{"formula": "Ba2ZrVO6 (barium zirconium vanadium oxide)", "sg": "P4/mmm, #123", "xc": "rSCAN", "calculated band gap [eV]": 0.00}
{"formula": "N4SiTi2", "sg": "I-42d, #122", "xc": "PET-OMAD-S+D3(BJ) (machine-learned potential)", "elastic constant C44 [GPa]": 98.14, "Poisson's ratio (Hill average)": 0.298, "longitudinal speed of sound in a polycrystal [km/s]": 8.147, "transverse speed of sound in a polycrystal [km/s]": 4.371, "elastic Debye temperature [K]": 666.1}
{"formula": "Sb2O3", "sg": "P-3m1", "xc": "r2SCAN", "hole mass (harmonic mean over directions) [m_e]": 0.799}
{"formula": "NbOS5TaTl2", "sg": "Pmmm, #47", "case": "under 2 GPa pressure", "xc": "PBEsol", "lattice constant a [Å]": 4.403, "lattice constant b [Å]": 4.805, "lattice constant c [Å]": 9.629, "density [g/cm³]": 7.000, "mean distance to the nearest neighbour [Å]": 2.464, "shortest distance from O to its first shell of neighbours [Å]": 2.202}
{"formula": "W2TaN3 (tungsten tantalum nitride)", "sg": "P-6m2, #187", "xc": "SevenNet-0 (machine-learned potential)", "lowest optical phonon at the zone centre (negative if imaginary) [cm⁻¹]": 27.20}
{"formula": "GaAlO3 (gallium aluminum oxide)", "sg": "P21, #4", "case": "ε = +1.5% along [100], all other strain components zero", "xc": "revPBE", "calculated smallest direct gap [eV]": 3.480, "experiment": "GaAlO3 (alloy, R-3c): band gap = 6.45 eV (film, XPS energy-loss onset)"}
{"formula": "ScGaN2 (scandium gallium nitride)", "sg": "P3m1, #156", "case": "+2% biaxial strain parallel to (11-20), zero out-of-plane strain", "xc": "PBE", "mean distance to the nearest neighbour [Å]": 2.030, "shortest distance from N to its first shell of neighbours [Å]": 1.991, "longest distance from N to its first shell of neighbours [Å]": 2.182}
{"formula": "LuAu2", "sg": "I4/mmm", "xc": "PBE", "density [g/cm³]": 15.48, "mean distance to the nearest neighbour [Å]": 2.966, "lattice constant a [Å]": 3.689, "lattice constant c [Å]": 8.969, "mean distance from the Au site to its 10 nearest neighbours [Å]": 3.005, "experiment": "a = 3.623, c = 8.875 Å (MoSi2 type)"}
{"formula": "BeCd3S2Se2", "sg": "Cmm2, #35", "xc": "PBEsol", "bulk modulus [GPa]": 63}
{"formula": "Mn3WP2As2", "sg": "Pm", "case": "+2.4% biaxial strain in the (001) plane", "xc": "PBEsol", "lattice constant a [Å]": 5.645, "lattice constant b [Å]": 3.314, "lattice constant c [Å]": 5.890, "density [g/cm³]": 8.445, "mean distance to the nearest neighbour [Å]": 2.352, "shortest distance from As to its first shell of neighbours [Å]": 2.339}
{"formula": "CrTiTaN3", "sg": "P-3m1", "xc": "PET-OMat-S (machine-learned potential)", "elastic constant C44 [GPa]": 147.3, "Poisson's ratio (Hill average)": 0.297, "longitudinal speed of sound in a polycrystal [km/s]": 6.606, "transverse speed of sound in a polycrystal [km/s]": 3.549, "elastic Debye temperature [K]": 553.0}
{"formula": "MnFe2 intermetallic", "sg": "P-3m1, #164", "xc": "revTPSS", "magnetic moment [μB/atom]": 1.78}
{"formula": "AsBi4BrO4", "sg": "C2/m, #12", "case": "under 2 GPa pressure", "xc": "PBEsol0", "calculated smallest direct gap [eV]": 1.297}
{"formula": "Cd4SSe3", "sg": "P4/mmm, #123", "xc": "rVV10", "density [g/cm³]": 6.393, "mean distance to the nearest neighbour [Å]": 2.809, "lattice constant a [Å]": 4.040, "lattice constant c [Å]": 11.44, "mean distance from the Cd site to its 3 nearest neighbours [Å]": 2.836}
{"formula": "Ta2NbCo9", "sg": "P4/mmm", "xc": "MACE-MPA-0 (machine-learned potential)", "elastic constant C44 [GPa]": 149.4}
{"formula": "rutile ZnF2", "sg": "P42/mnm", "xc": "GW (G0W0@PBE)", "calculated smallest direct gap [eV]": 6.976, "experiment": "band gap = 7.0 eV"}
{"formula": "ErGa3 intermetallic", "sg": "Pm-3m, #221", "case": "under 10 GPa pressure", "xc": "PBEsol", "magnetic moment [μB/atom]": 0.61}
{"formula": "BaCO3", "sg": "R3m", "xc": "PBEsol", "lowest optical phonon at the zone centre (negative if imaginary) [cm⁻¹]": 154.7}
{"formula": "LuBiAl2O6 (lutetium bismuth aluminum oxide)", "sg": "P4/mmm, #123", "case": "under 2.5 GPa pressure", "xc": "PBE", "calculated band gap [eV]": 2.85}
{"formula": "TaVC", "sg": "P3m1", "xc": "revTPSS", "density of states within about 0.2 eV of the Fermi level [states/eV per atom]": 0.356, "mean Fermi velocity [10⁵ m/s]": 2.703}
{"formula": "MgO6Si2Zn", "sg": "C2/c, #15", "case": "applied [100]–[010] shear of +2.25%", "xc": "PBEsol", "energy relative to the unstrained cell [meV/atom]": 1.064, "shear stress [GPa]": 1.378}
{"formula": "BaScIr6Si4 (barium scandium iridium silicide)", "sg": "P6/mmm, #191", "xc": "LDA", "remark": "doubtful", "density of states within about 0.4 eV of the Fermi level [states/eV per atom]": 0.337}
{"formula": "PbGe9 (lead germanide)", "sg": "Cm, #8", "xc": "PET-OMAD-S (machine-learned potential)", "bulk modulus [GPa]": 57}
{"formula": "GeO2Sn", "sg": "Cmc21, #36", "xc": "rVV10", "formation energy [eV/atom]": -1.26}